Simulation summary

At the PBEsol level, Al1 C2 Ge1 W4 in P-6m2, hexagonal shows a density of states within about 0.2 eV of the Fermi level of 0.560 states/eV per atom, a shear modulus (Hill average) of 98.39 GPa, a Young's modulus (Hill average) of 258.1 GPa, an elastic constant C11 of 333.9 GPa, an elastic constant C12 of 119.0 GPa and an elastic constant C13 of 203.9 GPa. At the HSE06+D3(BJ) level, ordered SnTe0.25S1.75 in P3m1, trigonal ((0001)-plane biaxial strain: -1.5%) shows a computed band gap of 1.38 eV. At the PBEsol level, the yttrium scandium gallium nitride YSc2GaN4 in Cm, monoclinic shows a computed band gap of 0.55 eV. At the PET-OMAD-S+D3(BJ) (machine-learned potential) level, the lanthanum indium selenide LaInSe3 in R3m, rhombohedral shows a formation energy of -1.03 eV/atom. According to LDA, V2FeNi3 intermetallic in P4/mmm, tetragonal has a density of states within about 0.2 eV of the Fermi level of 0.878 states/eV per atom, a spin polarisation near the Fermi level of -0.44 % and a largest spin moment on one atom of 2.300 μB. At the OFR2 level, ScWMo4 intermetallic in C2/m, monoclinic shows a computed band gap of 0.00 eV. At the PBEsol level, the chromium zirconium niobium nitride CrZrNbN3 in I4mm, tetragonal shows a density of states within about 0.2 eV of the Fermi level of 0.406 states/eV per atom, a spin polarisation near the Fermi level of -0.92 %, a largest spin moment on one atom of 2.383 μB, a magnetocrystalline anisotropy (positive for an easy axis) of -0.021 meV/atom, a magnetocrystalline anisotropy per volume (positive for an easy axis) of -0.313 MJ/m³ and an orbital moment of the most magnetic element of -0.024 μB. At the rVV10 level, C4 F12 O5 Sb2 in C2/c, monoclinic (pressure: 1 GPa) shows a volume of 13.2 Å³/atom. Experiment gives C4 F12 O5 Sb2 (C2/c) at ambient pressure a volume of 14.76 Å³/atom (diffraction).